r2SCAN+SOC predicts that Sn2CdTeS2 (Cmcm) has a volume of 26.7 Å³ per atom.
PBEsol predicts that Ge substituting for O (2-fold site) in VMoO5 (P4/n) (1 in 20) (remark: doubtful) has a largest spin moment on one atom of 1.638 μB.
DD-r2SCANH predicts that Cs₂K₂CdP₂ (R-3m) has a calculated band gap of 1.86 eV.
PET-OMat-S (machine-learned potential) predicts that S replacing Te in Zr₆RuTe₂ (P31m) (1 in 6) has a substitution energy of -0.68 eV.
HSE06 gives Cd replacing Ag (site 2 of 2) in Ag₃SnSe₄ (I-42m) (1 in 12) a substitution energy of -1.79 eV.
r²SCAN predicts that Zn replacing Al in Al₂Te₃ (aluminum telluride) (I4₁md) (1 in 12) has a lattice constant a of 7.708 Å, a lattice constant c of 12.03 Å, a mean distance from the doped site to its 4 nearest neighbours of 2.678 Å and a change in volume per atom of -0.555 %.
MACE-MPA-0 (machine-learned potential) gives a neutral Ag antisite on the Ni site (4-fold site) in AgNi₅Te₈ (I-4m2) (28-atom cell, from the pure elements) a formation energy of 0.33 eV.
HSEsol gives Ba₃EuTi₄O₁₀ (I4/mmm) (remark: doubtful: it includes the strain energy of another functional's geometry) an energy of mixing from Ba2Ti2O5 and Eu2Ti2O5 in the P4/mmm structure of 8.038 meV/atom.
r2SCAN+D3(BJ) gives As replacing Se (site 4 of 4) in ZrSSe (P3m1) (8.33% As) a lattice constant a of 3.722 Å, a lattice constant c of 23.90 Å, a mean distance from the doped site to its 3 nearest neighbours of 2.658 Å and a change in volume per atom of -0.902 %.
HSE06 gives double perovskite LiLa₂SbO₆ a volume of 12.9 Å³ per atom. In the lab, it shows a volume of 12.81 Å³/atom (diffraction).
HSE06 predicts that a neutral vacancy on the Pd sublattice (site 1 of 2) in Zr₂Pd₃Te₁₀ (P-1) (30-atom cell, from the pure elements) (remark: doubtful: it includes the strain energy of another functional's geometry) has a formation energy of 1.94 eV.
r²SCAN gives Mg₃La₃Pd₂In (P-62m) a volume of 25.2 Å³ per atom.
optPBE-vdW gives a neutral vacancy on the Nb sublattice (site 1 of 3) in ordered ZrTa₀.₂₅Nb₀.₇₅N₂ (Amm2) (32-atom cell) a density of states within about 0.4 eV of the Fermi level of 0.388 states/eV per atom.
vdW-DF2 predicts that the (010) surface of Ca2Zn3Ge (Pmc21) (7.7 Å film) has a work function of 3.21 eV.
HSE06 predicts that F replacing N (next to 2 Hf, 3 Nb and 1 Zr) in ordered Hf₀.₅Zr₀.₅NbN₂ (C2/m) (6.25% F) has a density of states within about 0.4 eV of the Fermi level of 0.191 states/eV per atom.
LDA gives Te replacing S (site 1 of 2) in Hf₂TaS₄Se₂ (P-3m1) (25% Te) a density of states within about 0.4 eV of the Fermi level of 0.353 states/eV per atom.
PBEsol gives a neutral vacancy on the As sublattice (site 2 of 2) in ordered LaAs₀.₈Sb₀.₂ (Immm) (50-atom cell) a density of states within about 0.4 eV of the Fermi level of 0.235 states/eV per atom.
r2SCAN+D3(BJ) predicts that a sheet of VSnSSe3 (Pm) (1 layer) has a magnetic moment of 0.18 μB per atom.
PET-OMAD-S (machine-learned potential) predicts that a neutral La vacancy in La2Ir4RhGe3 (P-4m2) (30-atom cell, from the pure elements) has a formation energy of 4.57 eV.
r²SCAN gives the (010) surface of Ba3MgGe2 (Ibam) (7.7 Å film) an electron affinity of 1.61 eV.
r²SCAN predicts that a neutral Li interstitial in IrInO4 (P21/c) (24-atom cell) has a density of states within about 0.4 eV of the Fermi level of 0.445 states/eV per atom.
HSE06 predicts that a neutral vacancy on the O sublattice (next to 6 Ba) in Ba₃CrO₅ (I4/mcm) (36-atom cell) has a calculated widest gap near the Fermi level of 1.806 eV, a calculated gap between filled and empty levels of 0.000 eV, a net spin moment of the cell of 10 μB and a largest spin moment on one atom of 2.057 μB.
SevenNet-l3i5 (machine-learned potential) predicts that a neutral Al antisite on the Y site (next to 6 B, 12 Ni and 2 Y) in YNi₃AlB (P6/mmm) (36-atom cell, from the pure elements) has a formation energy of 1.44 eV.
SevenNet-l3i5 (machine-learned potential) predicts that HfTi₂AlN (Cmcm) has a lowest optical phonon at the zone centre (negative if imaginary) of 73.70 cm⁻¹.
r²SCAN predicts that Pd replacing Co in MgY₂CoC (P4/mmm) (1 in 6) has a density of states within about 0.4 eV of the Fermi level of 0.573 states/eV per atom.
HSE06 predicts that Ga replacing Zn (site 3 of 3) in CdZn₆S₇ (C2) (1 in 12) has a calculated widest gap near the Fermi level of 2.531 eV and a calculated gap between filled and empty levels of 0.000 eV.
PBEsol predicts that K₂NH₅ (Cm) has a formation energy of -0.29 eV per atom.
LDA gives the Ni₃Sn₂Sb (110) surface (Cmcm) (17.7 Å film) a work function of 4.74 eV.
MACE-MPA-0 (machine-learned potential) predicts that CrIr₃ (Pm-3m) has a longitudinal speed of sound in a polycrystal of 5.913 km/s, a transverse speed of sound in a polycrystal of 3.521 km/s and an elastic Debye temperature of 481.4 K.
SG4 predicts that Pd replacing Cu in Cu₂GeTe₃ (copper germanium telluride) (Cm) (1 in 10) (remark: doubtful: it includes the strain energy of another functional's geometry) has a substitution energy of -0.04 eV.
HSE06 predicts that CaAu (Cmcm) has a density of states within about 0.4 eV of the Fermi level of 0.423 states/eV per atom.
r²SCAN gives a neutral vacancy on the Al sublattice in RhCoZnAl (F-43m) (32-atom cell, from the pure elements) a formation energy of 3.32 eV.